First-principles data

r²SCAN+D3 run on tetragonal CeB₄ (cerium tetraboride) (No. 127) finished: atomic volume = 10.4 Å3/atom; vs observed: volume 10.64 Å³/atom (diffraction)
PET-MAD (a learned potential that was trained on r²SCAN), at its own relaxed structure and not DFT's run on B1 sodium hydride finished: atomic volume = 13.7 Å3/atom; vs observed: volume 14.53 Å³/atom (diffraction)
PBE+D3 run on zinc-blende GaN (F-43m) finished: atomic volume = 11.5 Å3/atom; vs observed: GaN (P63mc): volume 11.52 Å³/atom (diffraction)
r²SCANh run on zircon-type ytterbium orthovanadate finished: atomic volume = 12.8 Å3/atom; vs observed: volume 12.87 Å³/atom (diffraction)
HSE run on monoclinic Ca₄PrO(BO₃)₃ (praseodymium calcium oxyborate) (No. 8) finished: atomic volume = 12.9 Å3/atom; vs observed: volume 13.05 Å³/atom (296 K, diffraction)
r²SCAN+D3 run on orthorhombic SrSn₂Se₄ (No. 43) (remark: it relaxed far from the starting structure) finished: atomic volume = 30.0 Å3/atom; vs observed: volume 28.99 Å³/atom (293 K, diffraction)
r²SCAN run on α-Ta2C (P-3m1) finished: atomic volume = 13.8 Å3/atom; vs observed: volume 13.77 Å³/atom (293 K, diffraction)
revTPSS run on monoclinic ZnB₁₂O₁₄(OH)₁₀ (No. 14) finished: atomic volume = 9.2 Å3/atom; vs observed: volume 8.94 Å³/atom (296 K, diffraction)
HSE run on monoclinic Pb₄(BO₃)₂(SO₄) (No. 14) finished: atomic volume = 15.1 Å3/atom; vs observed: volume 14.55 Å³/atom (294 K, diffraction)
GGA-PBE run on monoclinic MoF₅ (molybdenum pentafluoride) (No. 12) (remark: it relaxed far from the starting structure) finished: atomic volume = 19.8 Å3/atom; vs observed: volume 14.65 Å³/atom (diffraction)
revPBE+D3 run on cubic Yb₂CdS₄ (No. 227) finished: atomic volume = 23.9 Å3/atom; vs observed: volume 24.24 Å³/atom (diffraction)
vdW-DF3-opt2 run on orthorhombic BaHgS₂ (No. 26) finished: atomic volume = 27.6 Å3/atom; vs observed: volume 27.86 Å³/atom (296 K, diffraction)